{"formula": "CuGa3As2Se2", "sg": "P-4m2", "case": "(114) facet", "xc": "HSE06, as a correction to r2SCAN+rVV10", "IP_HSE06 [eV]": 5.26, "electron affinity (EA) from the HSE06 hybrid functional [eV]": 4.10}
{"formula": "Sn4(CO3)Cl6·H2O", "sg": "P2_1/m", "case": "(012) facet", "xc": "HSE06, as a correction to r2SCAN+rVV10", "IP_HSE06 [eV]": 6.70}
{"formula": "orthorhombic zinc monoarsenide", "case": "(001) facet, against: GaAs", "xc": "HSE06, as a correction to r2SCAN+rVV10", "remark": "about 0.4 eV less on a face of like energy", "IP_HSE06 [eV]": 4.81, "electron affinity (EA) from the HSE06 hybrid functional [eV]": 3.90}
{"formula": "tetradymite (Bi2Te2S)", "case": "(0001) facet", "xc": "HSE06, as a correction to r2SCAN+rVV10", "IP_HSE06 [eV]": 5.24, "electron affinity (EA) from the HSE06 hybrid functional [eV]": 4.57}
{"formula": "BaSn2Cl6", "sg": "P2_1/c", "case": "(101) facet", "xc": "HSE06, as a correction to r2SCAN+rVV10", "IP_HSE06 [eV]": 6.87, "HSE06 electron affinity of the most stable surface [eV]": 2.52}
{"formula": "indium orthovanadate-III", "case": "(011) facet", "xc": "HSE06, as a correction to r2SCAN+rVV10", "IP_HSE06 [eV]": 9.10, "electron affinity (EA) from the HSE06 hybrid functional [eV]": 4.40}
{"formula": "Ca2ZrO4", "sg": "Pbam", "case": "(111) facet", "xc": "HSE06, as a correction to r2SCAN", "IP_HSE06 [eV]": 6.00, "electron affinity (EA) from the HSE06 hybrid functional [eV]": 0.53}
{"formula": "rhombohedral tetraaluminium tricarbide", "sg": "R-3m", "case": "(0001) facet", "xc": "HSE06, as a correction to r2SCAN+rVV10", "IP_HSE06 [eV]": 4.44, "HSE06 electron affinity of the most stable surface [eV]": 2.30}
{"formula": "Ba3Sb2O", "sg": "Pbam", "case": "(120) facet", "xc": "HSE06, as a correction to r2SCAN+rVV10", "IP_HSE06 [eV]": 3.41, "electron affinity (EA) from the HSE06 hybrid functional [eV]": 2.46}
{"formula": "NiVF6", "sg": "R-3", "case": "(01-12) surface", "xc": "HSE06, as a correction to r2SCAN+rVV10", "remark": "about 0.6 eV more on a face of like energy", "IP_HSE06 [eV]": 9.16, "electron affinity (EA) from the HSE06 hybrid functional [eV]": 5.84}
{"formula": "Bi8Se3S9", "sg": "P-1", "case": "(001) facet, atoms: as cut", "xc": "HSE06, as a correction to r2SCAN+rVV10", "IP_HSE06 [eV]": 5.76, "electron affinity (EA) from the HSE06 hybrid functional [eV]": 4.13}
{"formula": "ZB indium monoarsenide", "case": "(110) facet", "xc": "HSE06, as a correction to r2SCAN+rVV10", "IP_HSE06 [eV]": 5.17, "HSE06 electron affinity of the most stable surface [eV]": 4.57, "measured": "ionisation energy = 5.31 eV (single crystal, (110) face, 2.5e+15 carriers per cm³, 300 K, photoelectric emission), electron affinity = 4.9 eV (single crystal, (110) face, photoelectric threshold minus gap)"}
{"formula": "CuInGeS4", "sg": "I-4", "case": "(100) surface", "xc": "HSE06, as a correction to r2SCAN+rVV10", "IP_HSE06 [eV]": 7.27, "electron affinity (EA) from the HSE06 hybrid functional [eV]": 4.77}
{"formula": "Cu2CdSiTe2S2", "sg": "C2", "case": "(100) surface", "xc": "HSE06, as a correction to r2SCAN+rVV10", "IP_HSE06 [eV]": 5.07, "electron affinity (EA) from the HSE06 hybrid functional [eV]": 3.41}
{"formula": "thortveitite (scandium pyrosilicate)", "sg": "C2/m", "case": "(110) facet", "xc": "HSE06, as a correction to r2SCAN+rVV10", "IP_HSE06 [eV]": 8.70, "electron affinity (EA) from the HSE06 hybrid functional [eV]": 2.27}
{"formula": "Ga4SnO8", "sg": "C2/m", "case": "(010) facet", "xc": "HSE06, as a correction to r2SCAN+rVV10", "IP_HSE06 [eV]": 8.00, "electron affinity (EA) from the HSE06 hybrid functional [eV]": 3.90}
{"formula": "aluminium arsenite (AlAsO3)", "sg": "R-3", "case": "(0001) facet", "xc": "HSE06, as a correction to r2SCAN+rVV10", "IP_HSE06 [eV]": 6.37, "HSE06 electron affinity of the most stable surface [eV]": 1.28}
{"formula": "Ga3AlN4", "sg": "Pm", "case": "(001) facet", "xc": "HSE06, as a correction to r2SCAN+rVV10", "IP_HSE06 [eV]": 6.52, "HSE06 electron affinity of the most stable surface [eV]": 2.61}
{"formula": "CaCd4O5", "sg": "P-6m2", "case": "(0001) facet", "xc": "HSE06, as a correction to r2SCAN+rVV10", "IP_HSE06 [eV]": 5.56, "electron affinity (EA) from the HSE06 hybrid functional [eV]": 4.27}
{"formula": "GaAl3N4", "sg": "Pm", "case": "(001) facet", "xc": "HSE06, as a correction to r2SCAN+rVV10", "IP_HSE06 [eV]": 6.72, "HSE06 electron affinity of the most stable surface [eV]": 1.57}
{"formula": "Tl3TaSe2S2", "sg": "Fmm2", "case": "(010) facet", "xc": "HSE06, as a correction to r2SCAN+rVV10", "IP_HSE06 [eV]": 5.32, "electron affinity (EA) from the HSE06 hybrid functional [eV]": 2.76}
{"formula": "rutile tin(IV) oxide", "sg": "P4_2/mnm", "case": "(110) facet", "xc": "HSE06, as a correction to r2SCAN+rVV10", "IP_HSE06 [eV]": 9.15, "HSE06 electron affinity of the most stable surface [eV]": 6.59, "measured": "SnO2 (P42/mnm): electron affinity = 4.8 eV; SnO2 (rutile, P42/mnm): ionisation energy = 8.5 eV"}
{"formula": "SrZnOTe", "sg": "P63mc", "case": "(10-10) surface, atoms: as cut", "xc": "HSE06, as a correction to r2SCAN+rVV10", "IP_HSE06 [eV]": 4.74, "electron affinity (EA) from the HSE06 hybrid functional [eV]": 1.68}
{"formula": "Ni2Mn3O8", "sg": "C2/m", "case": "(100) facet", "xc": "HSE06, as a correction to r2SCAN+U+rVV10", "IP_HSE06 [eV]": 6.43, "HSE06 electron affinity of the most stable surface [eV]": 3.56}